{"compound": "otherwise H-covered Si(001)-2×1", "system": "reaction GeH3* → GeH* + H2(g) (elimination from an adsorbed fragment; the group's H leaves with one of its own H atoms) at the two atoms of one dimer (Ge-GeH3 and Ge-H), 2.36 nm² cell", "method": "RPBE//r2SCAN+rVV10", "remark": "not checked against measurements", "ΔE to the non-interacting products (reaction energy) [eV]": 1.26, "ΔE_rxn (adsorbed products, before desorption) [eV]": 1.21, "E_des of the gaseous product [eV]": 0.05}
{"compound": "HN(CH3)2* → N(CH3)2* + H* on the Si-terminated (10-11) surface of hexagonal MoSi2", "method": "rev-vdW-DF2", "d(N–H) at the transition state for the bond being cleaved [angstrom]": 1.44, "TS imaginary mode frequency with a frozen slab (absolute value) [cm-1]": 1111, "Bader charge on the adsorbate in the transition state (net) [e]": -0.59, "ΔZPE‡ (forward) [eV]": -0.21}
{"compound": "amorphous In-Ga-Zn oxide (In:Ga:Zn = 10:1:1)", "method": "DFT (r2SCAN)", "remark": "a learned potential made the glass", "high-frequency dielectric constant": 4.41, "density [g/cm³]": 6.57}
{"compound": "reaction PH2Br(g) + e⁻ → PHBr⁻(g) + H(g)", "method": "r2SCAN-D4//ωB97X-D3(BJ)", "remark": "not checked against measurements", "thermodynamic threshold energy at 0 K [eV]": 1.69}
{"compound": "MnP-type NiSi", "space_group": "Pnma", "system": "axes b < a < c", "method": "DFT (r2SCAN)", "lattice parameter along the a axis [angstrom]": 5.111, "b-axis length [angstrom]": 3.345, "lattice constant c [angstrom]": 5.569, "observed": "a = 5.175, b = 3.332, c = 5.609 Å (diffraction, on the paper's own axes)"}
{"compound": "the 180° domain wall on (21-30) in wurtzite AgI", "system": "an IDB* with a kink every 2½ cells, whose step moves those kinks, at +3% biaxial strain across the polar axis", "method": "HSE06 on r2SCAN+rVV10 geometries", "remark": "not checked against measurements; small changes of the gap are unreliable", "computed energy band gap (of a single domain, on the supercell's k-mesh) [eV]": 2.56, "computed energy band gap (with the walls, on the supercell's k-mesh) [eV]": 2.51, "valence band edge relative to the single-domain value [eV]": -0.01, "Ec − Ec(single domain) [eV]": -0.06}
{"compound": "otherwise H-passivated Si(001)-(2×1) surface", "system": "band of the Ge-Cl stretch of Cl bonded to Ge (one mode per cell) at the reacting site after the step SiH3Cl(g) → SiH3* + Cl* (at the two atoms of one dimer (bare Ge and bare Ge)), 2.4 nm² cell", "method": "r2SCAN+rVV10", "remark": "the product may have lower forms", "mean length of the bonds involved in the stretch [angstrom]": 2.197, "Cartesian interatomic force constant along the bond [eV/Å²]": 11.0}
{"compound": "a free-standing (110) film of 8 cation layers cut from cubic (fluorite, Fm-3m) CeO2", "system": "with 4 H2O taken up on each face per 42 Å² cell", "method": "r2SCAN+rVV10", "remark": "not checked against measurements; sensitive to the arrangement of H; the k-mesh can miss a band edge", "EA (bulk band edge, mean of both faces) [eV]": 4.49}
{"compound": "amorphous SiO2 film surface with an areal OH density of 4.1/nm²", "system": "reaction Mo(CO)6 → Mo(CO)5* + CO at a full inhibitor layer of 1,3-dimethylimidazol-2-ylidene (bound by IMe + H* → C5H9N2*; 0.7 per nm²), 1.45 nm² cell, gas at 10 Pa", "method": "transition-state theory on rev-vdW-DF2//r2SCAN+rVV10", "remark": "not checked against measurements; an unconfirmed saddle; one patch of a glass that a learned potential made; the slab has a lower form; with estimated vibrations", "base-10 logarithm of the per-site net rate in s⁻¹ at 150 °C, assuming no competing reactions": -7.7, "base-10 logarithm of the per-site net rate in s⁻¹ at 250 °C, assuming no competing reactions": -6.3, "base-10 logarithm of the per-site net rate in s⁻¹ at 350 °C, assuming no competing reactions": -5.2}
{"compound": "AlCl3* on Al-terminated RuAl(100)", "method": "rev-vdW-DF2", "ΔZPE of adsorption [eV]": 0.02, "Bader charge on the adsorbate (net) [e]": -0.48, "work function shift on adsorption at 1 adsorbate per 1.07 nm² [eV]": 0.71, "wavenumber of the stiffest harmonic adsorbate mode [cm-1]": 432}
{"compound": "Ru(0001), with a quarter layer of O in hcp hollows (2×2)", "system": "O atom (bonded to 2 H, and to Ru of the surface) of intact adsorbed H2O, coverage 0.99 per nm²", "method": "RPBE ΔSCF on r2SCAN+rVV10 geometries", "O 1s core-level binding energy relative to EF (calibrated against one experimental peak) [eV]": 533.60}
{"compound": "MgO in the rock-salt structure with Be occupying 2 of the 16 Mg sites in the cell", "system": "one quasi-random cell, (111) film clamped to the lattice of VN, space group P1, pseudocubic axes a ≤ b ≤ c, single domain at 0 K and fixed strain", "method": "DFT (PBEsol)", "remark": "the same calculation in r2SCAN+rVV10 missed its lab check; r2SCAN+rVV10 misses the rise in permittivity seen in real (Be,Mg)O films", "Tr(ε_static)/3": 10.4, "static dielectric constant perpendicular to the film": 9.96, "static relative permittivity along the a axis": 9.92, "static relative permittivity along the b axis": 10.3, "c-axis static κ": 10.9}